DFT results

formula, space group, case, functional, remark, result, experiment
Re2Zn, #139, -, GGA-PBE, -, average DOS within approximately ±0.2 eV of the Fermi level 0.379 states/eV per atom; mean Fermi speed 5.197 10⁵ m/s, -
MoReSe4, -, freestanding sheet, GGA-PBEsol, -, average DOS within approximately ±0.2 eV of the Fermi level 0.468 states/eV per atom, -
Mo2N, #166, "biaxially strained by -2.25% in the (0001) plane, cell otherwise fixed", GGA-PBE, -, average DOS within approximately ±0.2 eV of the Fermi level 0.553 states/eV per atom; mean Fermi speed 4.145 10⁵ m/s; strain energy Es 28.51 meV per atom; mean in-plane stress (negative in compression) -17.50 GPa, -
ordered Sn0.2Ge0.1Si0.7, #160, +3% (0001) biaxial strain, SCAN, -, average DOS within approximately ±0.2 eV of the Fermi level 0.029 states/eV per atom; strain energy Es 22.43 meV per atom; mean in-plane stress (negative in compression) 4.908 GPa, -
MoReS2Te2, #156, +1.6% uniaxial deformation along [0001], vdW-DF2, -, average DOS within approximately ±0.2 eV of the Fermi level 0.450 states/eV per atom, -
ordered TiGa0.5Al0.5, #65, "biaxially strained by +1.5% in the (100) plane, cell otherwise fixed", GGA-PBEsol, -, average DOS within approximately ±0.2 eV of the Fermi level 0.848 states/eV per atom; mean Fermi speed 3.224 10⁵ m/s; strain energy Es 5.077 meV per atom; mean in-plane stress (negative in compression) 4.159 GPa, -
HgNaP, #129, -, revPBE, doubtful, average DOS within approximately ±0.2 eV of the Fermi level 0.035 states/eV per atom, -
hexagonal close-packed Ni, -, -, LDA, -, average DOS within approximately ±0.2 eV of the Fermi level 1.902 states/eV per atom; near-EF spin polarization -81.62 %; maximum local spin moment 0.607 μB, "Ni (Fm-3m): ordered moment = 0.62 μB (for Ni, neutron scattering)"
MoRuSi, #216, -, WC, doubtful, average DOS within approximately ±0.2 eV of the Fermi level 0.129 states/eV per atom, -
AgAu3Cu2Sn2, #6, -, GGA-PBE, -, average DOS within approximately ±0.2 eV of the Fermi level 0.324 states/eV per atom, -
Co3Ni2Pd, #164, -, PW91, -, average DOS within approximately ±0.2 eV of the Fermi level 1.182 states/eV per atom; near-EF spin polarization -70.60 %; maximum local spin moment 1.784 μB, -
Be3AlPBi2, P-6m2, at 4 GPa, GGA-PBE, -, average DOS within approximately ±0.2 eV of the Fermi level 0.231 states/eV per atom, -
K2NiF4-type La2NiO4, -, -, GGA-PBEsol, -, average DOS within approximately ±0.2 eV of the Fermi level 0.468 states/eV per atom; near-EF spin polarization -68.60 %; maximum local spin moment 0.592 μB, "La2NiO4 (P42/ncm): ordered moment = 1.7 μB (for Ni, roughly)"
FeNiPdPt, #47, +1.5% (010) biaxial strain, LDA, -, average DOS within approximately ±0.2 eV of the Fermi level 0.951 states/eV per atom; mean Fermi speed 3.062 10⁵ m/s; near-EF spin polarization -57.94 %; maximum local spin moment 3.114 μB; strain energy Es 4.701 meV per atom; mean in-plane stress (negative in compression) 3.989 GPa, -
NbN, Fm-3m, -, r²SCAN, -, average DOS within approximately ±0.2 eV of the Fermi level 0.472 states/eV per atom; mean Fermi speed 8.645 10⁵ m/s, -
rock-salt AsIn, #225, +0.8% (111) biaxial strain, SCAN, -, average DOS within approximately ±0.2 eV of the Fermi level 0.537 states/eV per atom; mean Fermi speed 8.491 10⁵ m/s; strain energy Es 0.975 meV per atom; mean in-plane stress (negative in compression) 0.864 GPa, -